[TASK] sudovikovite (platinum diselenide), point defect Ir_Pt, 1 out of 18: electronic density of states near the Fermi level (within about 0.4 eV) = 0.117 states/eV per atom
[PBEsol] ScPdSi in Pnma: formation enthalpy = -1.0 eV/atom
[HSE06] LaScNi2Ga2 in P-3m1, (10-10) surface, 3.7 Å film (remark: doubtful: it includes the strain energy of another functional's geometry): surface energy σ = 1.6 J m⁻²
[r2SCAN] Sr5Ir3O12 in P-62m, point defect Mo_Ir, 1 out of 6 (remark: doubtful: the cells may be in different spin or electronic states, so their differences needn't come from the stated change): electronic density of states near the Fermi level (within about 0.4 eV) = 0.277 states/eV per atom
[HSE06] Heusler Co2MnGa in Fm-3m: net magnetization = 1.5 μB per atom [experimental value: saturation moment per atom 1.01 μB (cubic Heusler)]
[vdW-DF2] Sr2Pt3Sn in R-3m: electronic density of states near the Fermi level (within about 0.4 eV) = 0.445 states/eV per atom
[BEEF-vdW] Pd5CuSe8 in I-4m2, point defect V_Pd[0] (4-fold site), calculated in a cell of 28 atoms: electronic density of states near the Fermi level (within about 0.4 eV) = 0.504 states/eV per atom
[r2SCAN] CaPtZnAl2 in I4mm, (100) surface plane, t_film = 12.4 Å: electronic density of states near the Fermi level (within about 0.2 eV) = 0.535 states/eV per atom
[PBEsol] Pd7CuAs2 in I4/mmm, (100) surface, 5.9 Å film: surface energy σ = 1.4 J m⁻²
[HSE06] Ta2GaC MAX phase in P6_3/mmc, vanadium on the Ta site, 1 out of 16: electronic density of states near the Fermi level (within about 0.4 eV) = 0.298 states/eV per atom
[optB88-vdW] HfTiMn4 in F-43m, neutral Mn-on-Hf antisite, 24-atom cell, from the pure elements (remark: doubtful: it includes the strain energy of another functional's geometry): E_form = 1.5 eV
[N12] Zn4SSe3 in I-42m, point defect Se_S[0], relative to the pure elements, supercell of 32 atoms (remark: doubtful: it includes the strain energy of another functional's geometry): E_form = 0.2 eV
[rVV10] 2H-tin disulfide, point defect Au_Sn, 1 out of 9 (remark: doubtful): net magnetic moment of the simulation cell (spin only) = 0.333 Bohr magnetons, largest on-site spin moment = 0.086 Bohr magnetons
[PBEsol] palladium metaarsenate in P-31m, (11-20) surface plane, t_film = 4.9 Å: electron affinity (EA) = 5.7 eV
[HSE06] Rb2LiCdF6 in Fm-3m, point defect Na_Li, 1 out of 4: substitution energy = 0.3 eV
[PBEsol] Cu3InTiSe4 in P-43m: atomic volume = 23 Å3/atom
[HSE06] Ga2Al3As3Sb2 in I-4m2, (100) surface plane, t_film = 4.2 Å: calculated band gap = 1.8 eV
[SevenNet-0 (machine-learned potential)] LuSc3Ni2Ga2 in I4mm: bulk modulus K = 84 GPa
[MACE-MPA-0 (machine-learned potential)] TaNb4W5 in P4/mmm, point defect Nb_W[0] (site 2 of 3), relative to the pure elements, supercell of 40 atoms: E_form = 0.2 eV
[HSE06] fergusonite YNbO4 in C2/c, C substituting for O (4-fold site), 1 in 16 (remark: doubtful): largest on-site spin moment = 1.060 Bohr magnetons
[HSE06] MgCu2SiS4 in Pmn21, Ir substituting for Mg, 1 in 4: calculated maximum bandgap in the neighbourhood of the Fermi energy = 1.094 eV, calculated energy gap between occupied and unoccupied states = 1.094 eV, net magnetic moment of the simulation cell (spin only) = 1 Bohr magnetons, largest on-site spin moment = 0.567 Bohr magnetons [experimental value: undoped MgCu2SiS4 (Pmn21): optical gap 3.2 eV (at an unstated temperature, by diffuse reflectance)]
[r2SCAN] BaAg2CuF8 in I-4, point defect V_Ag[0] (4-fold site), calculated in a cell of 24 atoms: average displacement of first-nearest-neighbor atoms away from the defect site = 0.074 angstrom, maximum host-atom displacement = 0.565 angstrom
[rVV10] Te2As2S in R-3m, 2D slab, 2-layer-thick film: cleavage energy Ecl = 0.4 J m⁻²
[HSE06] SnGe4SiN8 in I-4, Al substituting for Ge, 1 in 8 (remark: doubtful: the run may have ended in a false, metastable or unconverged electronic or spin state): calculated maximum bandgap in the neighbourhood of the Fermi energy = 2.678 eV, calculated energy gap between occupied and unoccupied states = 0.000 eV, largest on-site spin moment = 0.199 Bohr magnetons
[GW (G₀W₀@r2SCAN)] GaAl2PSb2 in Imm2: calculated band gap = 1.2 eV
[HSE06] tetraberyllium boride in P4/nmm, (100) surface plane, t_film = 6.7 Å: calculated band gap = 0.0 eV
[HSE06] SrZnO2 in P3121, neutral O vacancy, 36-atom cell, from the pure elements (remark: doubtful: it includes the strain energy of another functional's geometry): E_form = 4.5 eV
[HSE06] Hf4SiN3 in P6_3/mmc, point defect C_N (site 1 of 2), 1 out of 18 (remark: doubtful: the k-mesh, or the interpolation on it, may be too coarse): electronic density of states near the Fermi level (within about 0.4 eV) = 0.298 states/eV per atom
[r2SCAN+D3(BJ)-ATM] Y3Sb2Se in P-3m1, (11-20) surface, 6.4 Å film (remark: doubtful: it includes the strain energy of another functional's geometry): surface energy σ = 1.2 J m⁻²
[HSE06] CrZrCN in R3m (remark: not the ground state): calculated band gap = 0.0 eV
[HSE06] Zr10Ga3Bi3 in P-62m, point defect V_Zr[0] (next to 2 Bi, 3 Ga and 10 Zr), relative to the pure elements, supercell of 32 atoms (remark: doubtful: it includes the strain energy of another functional's geometry): E_form = 3.3 eV
[HSE06] PtNi5Al6 in P4/mmm: electronic density of states near the Fermi level (within about 0.4 eV) = 0.292 states/eV per atom